DFT-LDA predicts that ordered SnSe0.5Te0.5 (P4mm, No. 99) has a mean atomic volume of 26.0 Å³ per atom. SevenNet-l3i5 (machine-learned potential) predicts that Y2O3 (yttrium oxide) (R-3c, No. 167) (at 2 GPa) has a mean atomic volume of 14.7 Å³ per atom. In experiments on Y2O3 (Ia-3) at ambient pressure, the volume is 14.91 Å³/atom (diffraction). EAM (force field) gives Fe3Co2Pd5 (C2/m, No. 12) a mean atomic volume of 13.3 Å³ per atom. r2SCAN meta-GGA gives YC2 (yttrium dicarbide) (P6/mmm, No. 191) a mean atomic volume of 10.9 Å³ per atom. Experiment gives YC2 (I4/mmm) a volume of 13.95 Å³/atom (diffraction). MACE-MPA-0 (machine-learned potential) predicts that TaCuAl (Cmmm, No. 65) has a mean atomic volume of 15.0 Å³ per atom. r2SCAN+D4 gives chlorargyrite (silver chloride) (+1.5% uniaxial strain parallel to [001]) a mean atomic volume of 21.1 Å³ per atom. As measured, unstrained AgCl (Fm-3m) has a volume of 21.33 Å³/atom (diffraction). GGA-PBE gives HfMn6Ge6 (P6/mmm) a mean atomic volume of 14.1 Å³ per atom. PBE+U predicts that Ba2NiReO6 (Fm-3m, No. 225) has a mean atomic volume of 13.4 Å³ per atom.